Calculated properties

| crystal | space group | system | method | remark | atomic volume [Å^3/atom] | observed |
|---|---|---|---|---|---|---|
| GeSnSbCl | Amm2 | - | PET-OMAD-S (machine-learned potential) | - | 24.1 | - |
| NbLaBa2O6 | C2/m | - | PET-OMat-S (machine-learned potential) | - | 16.7 | volume 16.10 Å³/atom (diffraction) |
| molybdenum | Fm-3m | - | PBEsol | - | 15.5 | Mo (Im-3m): volume 15.59 Å³/atom (diffraction) |
| CaC2-type lanthanum dicarbide | - | - | r²SCAN+D4 | - | 16.9 | volume 16.95 Å³/atom (diffraction) |
| scandium | Fm-3m | - | PBEsol | - | 23.6 | volume 23.41 Å³/atom (diffraction) |
| WZrO5 | I4mm | - | PBE | - | 19.9 | - |
| Ga4P2AsSb | R3m | - | PBE | - | 23.8 | - |
| GaAgSeTe | Fmmm | - | PBEsol | - | 23.0 | - |
| Nb2TaP3 | C2/m | - | PBEsol | - | 15.7 | - |
| cubic BTO | Pm-3m | biaxial ε∥ = -1.2%, (111) plane | PET-OMat-S (machine-learned potential) | - | 12.9 | unstrained BaTiO3 (Pm-3m): volume 13.14 Å³/atom (298 K, diffraction) |
| SiGe | P3m1 | biaxial ε∥ = +2.4%, (0001) plane | PBEsol | - | 22.3 | - |
| Pb2Si4C3Ge3 | P3m1 | - | rev-vdW-DF2 | - | 18.0 | - |
| scrutinyite-type tin dioxide | - | - | PET-OMAD-S (machine-learned potential) | - | 11.9 | SnO2 (P42/mnm): volume 11.91 Å³/atom (diffraction) |
| SnSiO4 | Cmmm | at a pressure of 8 GPa | rigid-ion Morse (force field) | - | 9.8 | - |
| MgZnSe2 | R3m | -0.75% biaxial strain in the (0001) plane | LDA | - | 23.3 | - |
| Ti3SrBa2O9 | Cmmm | uniaxial strain ε = +1.2% along [100] | MACE-MPA-0 (machine-learned potential) | - | 12.9 | - |
| NiCoF4 | P21/c | uniaxial strain ε = -2.25% along [010] | PBEsol | - | 11.0 | - |
| Zn6ZrHf | I4mm | - | PET-OMat-S (machine-learned potential) | - | 16.6 | - |
| PbSnSeTe | P4/mmm | uniaxial strain ε = +1.5% along [001] | PET-OMAD-S (machine-learned potential) | - | 30.4 | - |
| ZnMg | Pmma | - | PBE | - | 18.0 | - |
| delta-MoN | P63mc | - | PBE | - | 10.1 | volume 10.01 Å³/atom (diffraction) |
| In2AlAs3 | P3m1 | -1% uniaxial strain along [1-100] | PBEsol | - | 26.1 | - |
| VNbTaN3 | P-6m2 | ordered, space group P-6m2, 14% unlike pairs | PET-OMat-S (machine-learned potential) | - | 10.3 | - |
| Ti2NiCoO6 | R3 | uniaxial strain ε = +1.2% along [0001] | rigid-ion Morse (force field) | not the ground state | 10.6 | - |
| silica | P213 | - | PBE | - | 15.7 | volume 15.29 Å³/atom (diffraction) |
| CsCl-type nitinol | - | - | SevenNet-0 (machine-learned potential) | - | 13.5 | TiNi (P21/m): volume 13.70 Å³/atom (diffraction) |
| zinc manganite | I41/amd | uniaxial strain ε = +2.4% along [001] | PET-OMat-S (machine-learned potential) | not the ground state | 11.5 | unstrained ZnMn2O4 (I41/amd): volume 10.80 Å³/atom (diffraction) |
| Ge2Si | I4/mmm | - | PET-OMat-S (machine-learned potential) | - | 19.4 | - |
| Pb2TiSnO6 | Pmm2 | - | PBEsol | - | 13.2 | - |
| cubic zirconium nitride | - | - | PBE | - | 12.2 | volume 11.99 Å³/atom (diffraction) |
| TaNi2 | I4/mmm | at 15 GPa | WC | - | 12.2 | TaNi2 (I4/mmm) at ambient pressure: volume 13.23 Å³/atom (diffraction) |
| BaSb2 | C2/m | - | PBE | - | 37.1 | BaSb2 (P21/m): volume 34.73 Å³/atom (293 K, diffraction) |